Calculated properties

hexagonal ReRu3(20-21) surface (space group P6_3/mmc, No. 194) by r2SCAN -> surface energy σ 3.32 J m-2
MgSb2O4 (space group P42/mbc), (110) surface by r2SCAN -> ionization potential (IP) 6.26 eV
tetragonal W4Mo (space group I4/m, No. 87) by r2SCAN -> total magnetic moment per atom 0.00 Bohr magnetons per atom
tetragonal CuAl3As2Te2 (space group P-4m2, No. 115) by HSE06 -> V/N 25.2 Å³/atom
tetragonal BeCdSi2P4 (space group I-4, No. 82) by HSE06 -> total magnetic moment per atom 0.00 Bohr magnetons per atom
chalcopyrite AgAlSe2 (space group I-42d) by HSE06, with r2SCAN's spin-orbit correction -> calculated bandgap of the photodiode absorber 2.26 eV
hexagonal Pr2PdSi3 (space group P6/mmm, No. 191) by r2SCAN -> V/N 21.4 Å³/atom
laihunite (Fe3Si2O8), temperature: 300 by Boltzmann equation in the hybrid HSE06 (remark: without scattering by spins) -> average lattice thermal conductivity at 300 K from the Boltzmann transport equation (HSE06) 6.08 W m-1 K-1, smallest eigenvalue of κ_lat (HSE06, phonon BTE, T = 300 K) 4.91 W m-1 K-1, anisotropy factor κ_lat(max)/κ_lat(min) at T = 300 K from the BTE with the HSE06 hybrid functional 1.37
Tm2MgTiO6 (space group P21/c) by r2SCAN+rVV10 -> shear modulus 103 GPa, elastic modulus (E) 263 GPa
orthorhombic SrS3(010) surface (space group Aea2, No. 41) by r2SCAN+rVV10 -> ionization potential (IP) 5.03 eV
In2AlP3 (space group I-4m2) by r2SCANh -> ε_inf 8.30, lowest zone-centre optical mode frequency 69 cm-1, max. Gamma-point phonon frequency (incl. LO/TO splitting) 440 cm-1
wurtzite ZnS (space group P63mc) by r2SCAN -> V/N 19.6 Å³/atom; vs experiment: volume 19.81 Å³/atom (diffraction)
monoclinic BaRhBi (space group C2/m, No. 12) by PBEsol -> bulk modulus 42 GPa
GaAl3O6 (space group R3) by r2SCAN+U, for one domain at 0 K -> abs(d33) 0.8 pC/N
Nb4AlC2 (space group P63/mmc) by r2SCAN -> E_f -0.54 eV/atom
monoclinic Y2Al2Sn3 (space group C2/m, No. 12) by PBEsol, at 300 K with vibrations -> atomic volume at 300 K with phonon contributions (PBEsol) 24.40 Å³/atom
orthorhombic MgV2O5 (space group Cmcm, No. 63) by r2SCAN -> crystallographic density Dx 3.40 g/cm3, formation energy ΔEcp relative to the most competing phases 32 meV atom⁻¹, cohesive energy per atom 5.89 eV/atom
Sr-åkermanite (Sr2MgSi2O7) (space group P-421m) by r2SCAN -> hydrostatic piezoelectric charge coefficient 0.0 pC/N, largest shear component of the piezoelectric tensor dij 2.6 pC/N, maximum thickness-shear electromechanical coupling coefficient k² 0.1 %
orthorhombic Sc2TeS2(010) surface (space group Immm, No. 71) by r2SCAN+rVV10 -> surface energy σ 0.55 J m-2
tetragonal Ti6CN2(101) surface (space group P4_2/mnm, No. 136) by r2SCAN -> WF 3.14 eV
ZrSi2-type HfGe2 by r2SCAN -> shear modulus 74 GPa, elastic modulus (E) 185 GPa
tetragonal ZrTiN2 (space group P4/mmm, No. 123) by r2SCAN -> V/N 10.9 Å³/atom
Sr6HfO8 (space group Fm-3m), temperature: 300 by HSE06 -> κL,c (300 K, BTE, HSE06) 4.51 W m-1 K-1
Cr5S8 (space group C2/m) by r2SCAN -> spectral width of the hyperbolic region 0.00 eV, C* (CIE L*C*h) 1, lightness L* 66, redness (a*) -1, CIE b* 0.0, flat-surface solar absorptance 65 %
hexagonal ZnNb3Se6 (space group P6_322, No. 182) by r2SCAN -> total magnetic moment per atom 0.00 Bohr magnetons per atom
Sr2Cu(SeO3)3 (space group P-1) by r2SCAN+U -> maximum local magnetic moment 0.68 Bohr magnetons, magnetization 0.00 T, E(lowest non-FM order) − E(FM) -5 meV per magnetic atom
rhombohedral PrAlO3(12-32) surface (space group R-3c, No. 167) by r2SCAN -> surface energy σ 1.67 J m-2
tetragonal CsNb4O6 (space group P4/mmm, No. 123) by r2SCAN -> crystallographic density Dx 6.76 g/cm3, formation energy ΔEcp relative to the most competing phases 44 meV atom⁻¹, cohesive energy per atom 6.36 eV/atom, Fermi-level density of states 0.28 per eV per atom
hexagonal Sc3InN2 (space group P6_3/mmc, No. 194) by r2SCAN, for the best-conducting or the mean polarisation (remark: above a zero of ε1 at 2.65 eV that is too damped to count) -> lowest plasmon energy for the electric field along the most conductive direction or averaged over directions 13.13 eV
orthorhombic Ba4GaSn3 (space group Pmm2, No. 25) by r2SCAN+rVV10 -> bulk modulus 31 GPa
rhombohedral ZnAl4As4S (space group R3m, No. 160) by HSE06 -> phonon thermal conductivity along a at 300 K from the BTE with HSE06 force constants 21.55 W m-1 K-1, BTE-calculated LTC along the b axis at 300 K using HSE06 21.55 W m-1 K-1, κL,c (300 K, BTE, HSE06) 18.13 W m-1 K-1, HSE06 BTE mean free path Λ50 at 50% thermal conductivity accumulation at 300 K 163.6 nm, mean phonon thermal conductivity κph at 300 K for isotopically pure material (Boltzmann transport, HSE06) 20.75 W m-1 K-1, proportion of heat-carrying phonon scattering due to 4-phonon interactions at 300 K (Peierls-Boltzmann equation, HSE06 hybrid functional) 12.0 %
cubic Sc12Co6Al (space group Im-3, No. 204) by Meep, on r2SCAN -> WGP extinction ratio at 193 nm 10.9 dB, wire-grid polarizer transmittance at 193 nm 26 %